Q: What does PBE give for tetragonal Fe$_{2}$CuAuSb$_{2}$ (P-4m2, No. 115)?
A: The cell volume per atom is 17.1 Å^3/atom.

Task: estimate the PBE+D3(BJ) result for rhombohedral Ga$_{2}$SeTe$_{2}$ (R-3m, No. 166).
Answer: formation energy from the elements -0.23 eV per atom

Q: What does PBE give for LiNbO2 (P-3m1) (remark: doubtful: it includes the strain energy of another functional's geometry)?
A: The energy relative to the P63/mmc ordering is 496.9 meV per atom.

Task: estimate the PBE result for tetragonal Zr$_{2}$HfSiO$_{8}$ (I-4, No. 82).
Answer: reciprocal of the direction-averaged inverse hole effective mass 2.215 m_e

Task: estimate the PBE result for orthorhombic PtIrTaW (Pmm2, No. 25) (at p = 8 GPa).
Answer: density of states within about 0.2 eV of the Fermi energy 0.663 states/eV per atom and Fermi-surface average of v$_{F}$ 4.226 10⁵ m/s

Q: What does PET-OMAD-S (machine-learned potential) give for rhombohedral Mo$_{4}$Te$_{3}$ (R-3m, No. 166) (biaxial ε$_{∥}$ = -0.8%, (0001) plane)?
A: The cell volume per atom is 18.7 Å^3/atom.

Q: What does HSE06 give for hexagonal Al$_{2}$PI (P-6m2, No. 187) (at the lattice parameters of Al$_{2}$PBr)?
A: The theoretical energy band gap is 0.00 eV.

Task: estimate the r²SCAN+rVV10 result for rhombohedral Sn$_{5}$C$_{4}$Ge (R3m, No. 160).
Answer: density of states within about 0.2 eV of the Fermi energy 0.300 states/eV per atom

Experiment gives unstrained In0.4Ga0.6As (alloy, F-43m) a highest zone-centre phonon of 260 cm⁻¹ (far-infrared reflectivity).
Task: estimate the PBEsol result for tetragonal Ga$_{3}$In$_{2}$As$_{5}$ (I-4m2, No. 119) (uniaxially strained by +1.5% along [110]) (remark: without LO-TO splitting).
Answer: highest Γ-point phonon frequency 258 1/cm

Q: What does PBEsol give for a sheet of TeI?
A: The theoretical E$_{g}$^dir is 0.764 eV.

In the lab, LiInS2 (Pna21) shows a band gap of 3.6 eV.
Task: estimate the PBE0 result for LiInS2 (P3m1).
Answer: theoretical E$_{g}$^dir 2.298 eV

Task: estimate the r²SCAN result for cubic Mg$_{4}$Cl$_{5}$F$_{3}$ (P-43m, No. 215).
Answer: m$_{e}$* 0.38 m_e